Calculated properties

MgY2F8 (C2/m), -1.5% uniaxial strain along [010] by DFT-r2SCAN -> calculated direct gap Eg,dir 8.225 eV
IrRh2P3I5Cl (Cm, #8) by vdW-DF2 -> mean atomic volume 28 Å³ per atom
VPd2Zn (Fmmm) by MACE-MPA-0 (machine-learned potential) -> bulk modulus 139 GPa
Al4BP5 (R3m, #160) by DFT-HSE06 -> mean atomic volume 19 Å³ per atom
SrSbAs (P3m1, #156) by WC -> N(E) within ~0.2 eV of EF 0.227 states/eV per atom
EuLiSF (P4/nmm) by HSE12s (remark: without LO-TO splitting) -> maximum zone-center phonon frequency (no LO-TO splitting) 470 cm-1
AgAuZnCl4 (I-4, #82) by DFT-r2SCAN -> mass density 4.812 g/cm3, mean NN distance 2.364 Å, cell parameter a 5.665 Å, lattice constant c 11.01 Å, average distance d_avg from Ag to the 4 nearest atoms 2.596 Å, average distance d_avg from Au to the 4 nearest atoms 2.584 Å
delafossite PdCoO2 (R-3m), at 5 GPa by DFT (LDA) -> calculated Eg 0.0 eV; vs observed: PdCoO2 (delafossite, R-3m) at ambient pressure: band gap = 0 eV (metallic, no gap)